First-principles data

the In2Ga2AlP5(11-20) surface in R3m (4.0 Å film) was studied in DFT-r2SCAN, where its computed E_g equals 2.23 eV. Experimentally, Al2O3 (C2/m) has a band gap of 7.4 eV (θ). θ-Al2O3 in C2/m was studied in HSE06@PBE, where its computed E_g equals 6.49 eV. Within HSE06@PBE, GaAlS3 in C2/m is found to have a computed E_g of 2.33 eV. Within HSE06@PBE, the Ga3AlP3As(010) surface in Cm (9.8 Å film) is found to have a computed E_g of 1.65 eV. Within DFT (LDA), the Hg4S2SeTe(010) surface in Cm (4.3 Å film) is found to have a computed E_g of 1.63 eV. Within DFT-PBE, YAlN2 in P3m1 is found to have a computed E_g of 2.02 eV. When PbS0.5Se0.5 (alloy, Fm-3m) is measured, the band gap is 0.33 eV (300 K). Within DFT-r2SCAN, Pb2SSe in P4/mmm is found to have a computed E_g of 0.57 eV. Within HSE06@PBE, a sheet of AuHO2 in Pmn21 (3 layers) is found to have a computed E_g of 2.71 eV. the TiMo(100) surface in Cmmm (7.9 Å film) was studied in DFT-r2SCAN, where its computed E_g equals 0.00 eV. Within HSE06@PBE, the PbSiC2(11-20) surface in R3m (6.8 Å film) (remark: doubtful: the step to a band edge, which was taken from another method's bands, may not hold here) is found to have a computed E_g of 0.32 eV. As measured, (In0.25Ga0.75)2O3 (alloy) has a band gap of 4.55 eV (PLD film). InGa3O6 in Pc was studied in mBJ, where its computed E_g equals 3.56 eV. Measurements on bulk SbO2 (Pna21) find a band gap of 3.26 eV (powder, UV-vis absorption at room temperature). Within rSCAN, a (110)-oriented surface of clinocervantite (antimony tetroxide) (7.9 Å film) is found to have a computed E_g of 0.00 eV. TiSnSi2S8 in P-42m was studied in PBE0, where its computed E_g equals 1.82 eV. MgZnGe2Te6 in Pm was studied in DFT-PBEsol, where its computed E_g equals 0.00 eV. the SnSi2Ge3(100) surface in I-4m2 (8.1 Å film, hydrogen-capped) was studied in DFT-PBE, where its computed E_g equals 0.85 eV. InAlPAs in R3m was studied in HSE06@PBE, where its computed E_g equals 1.29 eV.